CuFeP (P-62m) was studied in DFT (PBE), where its E_form equals -0.07 eV per atom.

A free-standing 2D crystal of FeTe was studied in HSEsol, where its computed electronic band gap equals 0.00 eV.

A sheet of HgPSe2S was studied in DFT (PBEsol), where its conduction band minimum below the vacuum level equals 4.35 eV.

Within CHGNet 0.3.0 (machine-learned potential), BiInGa2O6 (R3) (+1.2% shear strain between [1-100] and [0001]) is found to have a strain energy per atom of 0.247 meV per atom and a τ_shear of 0.506 GPa.

Within DFT (PBEsol), In₂AlAs₂Sb (P3m1) (-2.4% biaxial strain in the (0001) plane, other dimensions held) is found to have a nearest-neighbor distance averaged over all atoms of 2.549 Å, a shortest bond length from Sb to its first coordination sphere of 2.703 Å and a longest Sb bond length in the first coordination shell of 2.769 Å.

Within DFT-LDA, K₄PbTe₃ (I4/mcm) is found to have a mh* (harmonic average over directions) of 0.147 mₑ.

A free-standing 2D crystal of GeBi₂SeTe₃ was studied in DFT (PBEsol), where its nearest-neighbor distance averaged over all atoms equals 2.969 Å, its thickness t measured between outermost atomic centres equals 10.85 Å, its unit-cell parameter a equals 4.207 Å and its average distance from the Bi site to its 6 nearest neighbors equals 3.047 Å.

LaAgPb₅ (P4/mmm) (+1.5% biaxial strain in the (001) plane, other dimensions held) was studied in DFT (PBEsol) (remark: doubtful), where its strain energy per atom equals 4.154 meV per atom.

CdTe (-4.5% uniaxial strain along [111], other dimensions held) was studied in PET-MAD-S 1.6 (machine-learned potential) (remark: without LO-TO splitting), where its highest optical phonon frequency at Γ equals 146 cm-1. When unstrained CdTe (F-43m) is measured, the highest zone-centre phonon is 141 cm⁻¹ (Raman scattering).

Co₆TiSiGe₅ (P6mm) (at 10 GPa) was studied in DFT-LDA, where its magnetization M equals 0.00 μ_B/atom.

Within DFT (PBE), ordered Cd₀.₂₅Zn₀.₅Hg₀.₂₅Se₀.₅Te₀.₅ (Cmm2) is found to have an E_form of -0.44 eV per atom.

WMoN2 (P3m1) (+1.2% biaxial strain in the (0001) plane) was studied in PET-MAD-S 1.6 (machine-learned potential), where its strain energy per atom equals 2.249 meV per atom and its average in-plane stress (tensile positive) equals 2.715 GPa.

Within HSE06 hybrid DFT, Cs₄Au₆S₅ (P31m) is found to have a computed electronic band gap of 3.20 eV.

B3 AlP (+3% uniaxial strain along [001], other dimensions held) was studied in DFT (PBEsol), where its lowest optical-branch frequency at the BZ center (negative for an imaginary mode) equals 418.1 cm-1, its one-third of the trace of the high-frequency dielectric tensor equals 8.405, its direction-averaged n(0) equals 2.899 and its Δn (ne − no) equals 0.029. Measurements on unstrained AlP (F-43m) find an electronic permittivity of 7.54. Measurements on unstrained AlP (zincblende, F-43m) find a refractive index of 3 (298 K).

Within PET-OMat-S (machine-learned potential), Na2HgI4 (I-4) (-1% biaxial strain in the (001) plane) is found to have a mean atomic volume of 46.4 Å³ per atom.

rock salt PbTe (Fm-3m) (at 1.5 GPa) was studied in DFT (PBEsol), where its melting point equals 1191 K. As measured, PbTe (rock salt, Fm-3m) at ambient pressure has a melting point of 924 °C.

Hf2Ti2CN3 (Pmm2) (+5.4% shear strain between [010] and [001]) was studied in DFT (PBE), where its computed electronic band gap equals 0.00 eV.

Within PET-OMAD-S (machine-learned potential), RhAg₃Sn₄ (P2/m) is found to have a mean atomic volume of 21.4 Å³ per atom.

Sr2ZrTiO6 (Fm-3m) (+3% uniaxial strain along [111], other dimensions held) was studied in DFT (PBEsol), where its nearest-neighbor distance averaged over all atoms equals 2.152 Å, its shortest bond length from Zr to its first coordination sphere equals 2.083 Å and its longest Zr bond length in the first coordination shell equals 2.083 Å.

A free-standing 2D crystal of ordered BiInSe₀.₅Te₂.₅ was studied in HSE06 hybrid DFT, where its computed lowest direct band-gap energy E_dir equals 1.176 eV.

B20 RuGe (P213) was studied in DFT (PBEsol), where its unit-cell parameter a equals 4.831 Å, its mass density equals 10.23 g/cc and its nearest-neighbor distance averaged over all atoms equals 2.447 Å. When it is measured, a = 4.847 Å (X-ray diffraction).

Within r2SCAN meta-GGA, Ge₃HfSn₂O₉ (P4mm) is found to have a mh* (harmonic average over directions) of 1.469 mₑ.

MnFeCoSn (F-43m) was studied in optB88-vdW, where its magnetization M equals 1.02 μ_B/atom. In the lab, it shows a saturation moment per atom of 1.025 μB (5 K, SQUID-VSM magnetometry).

HfTiO4 (P-421m) (on the lattice of HfSnO4) was studied in r2SCANh, where its computed lowest direct band-gap energy E_dir equals 3.537 eV.

Within WC, HfZr2VN4 (P4mm) is found to have a computed electronic band gap of 0.00 eV.

Within DFT (PBEsol), NaLuTi₂O₆ (Amm2) (remark: doubtful) is found to have an electron band mass of 1.93 mₑ.

Within SevenNet-l3i5 (machine-learned potential), Li₂PtGa (F-43m) (+3% biaxial strain in the (110) plane) is found to have a strain energy per atom of 9.823 meV per atom and an average in-plane stress (tensile positive) of 3.488 GPa.

Sr2HfZrO6 (P4/mmm) was studied in r2SCAN meta-GGA, where its electron band mass equals 0.52 mₑ.

Within DFT (PBE), K₆Na₃MnBi₄ (P6₃/mmc) is found to have a unit-cell parameter a of 10.48 Å and a lattice parameter c of 10.85 Å.

Within Vashishta (force field), alpha-cristobalite SiO₂ (P4₁2₁2) (-1% uniaxial strain along [110]) is found to have a mean atomic volume of 13.5 Å³ per atom. As measured, unstrained SiO2 (P41212) has a volume of 14.27 Å³/atom (diffraction).

Within DFT (PBEsol), YScIn₂N₄ (R3m) is found to have a unit-cell parameter a of 3.314 Å, a lattice parameter c of 31.90 Å, a mass density of 6.886 g/cc and a nearest-neighbor distance averaged over all atoms of 2.310 Å.

Within PET-OMAD-S (machine-learned potential), GeSi7 (P-43m) is found to have a lowest optical-branch frequency at the BZ center (negative for an imaginary mode) of 110.0 cm-1.